First-principles data

BEEF-vdW predicts that TaNi6Cd (space group P4/mmm) ((001) biaxial strain, ε = -3%) has a volume of 12.5 Å³ per atom.
PBEsol predicts that Ni3Al3Si (space group R-3m) has a volume of 12.7 Å³ per atom.
PET-OMat-S (machine-learned potential) predicts that RuAl4Ni5 (space group P3m1) has a volume of 13.0 Å³ per atom.
r²SCAN+D3(BJ) predicts that C3H3BrN2O3 (space group P21/m) has a volume of 11.7 Å³ per atom.
r²SCAN+D3(BJ)-ATM predicts that Pd2AlSn (space group P21/c) has a volume of 17.2 Å³ per atom.
SevenNet-l3i5 (machine-learned potential) predicts that Sr2ScNbO6 (space group Fm-3m) has a volume of 13.7 Å³ per atom.
r²SCAN gives LTO La2CuO4 ((001) biaxial strain, ε = +1.5%) a volume of 13.8 Å³ per atom. In experiments on unstrained La2CuO4 (Cmce), the volume is 13.58 Å³/atom (diffraction).
r²SCAN+rVV10 gives Co2Ag3Al3 (space group P4/mmm) (at a pressure of 5 GPa) (remark: doubtful) a volume of 13.8 Å³ per atom.
PET-OMat-S (machine-learned potential) gives Mg2ScPd3 (space group P4/mmm) a volume of 16.9 Å³ per atom.
MS2 predicts that HfTiO4 (space group P-421m) has a volume of 11.4 Å³ per atom.
PET-OMat-S (machine-learned potential) predicts that CsInTe (space group Cmcm) has a volume of 44.5 Å³ per atom.
PBEsol predicts that Zn2SSe (space group Pmn21) has a volume of 20.8 Å³ per atom.
EAM (force field) gives TaWMo3 (space group Cm) (-1.2% biaxial strain in the (001) plane) a volume of 15.9 Å³ per atom.
r²SCAN+D3(BJ) predicts that WZr2S2Se4 (space group P3m1) has a volume of 23.3 Å³ per atom.
PBEsol predicts that MoN (space group P63/mmc) ((11-20) biaxial strain, ε = -1%) has a volume of 9.7 Å³ per atom. Measurements on unstrained MoN (P63mc) find a volume of 10.01 Å³/atom (diffraction).
PBEsol predicts that B1 AlN has a volume of 8.3 Å³ per atom. Experiment gives AlN (P63mc) a volume of 10.43 Å³/atom (diffraction).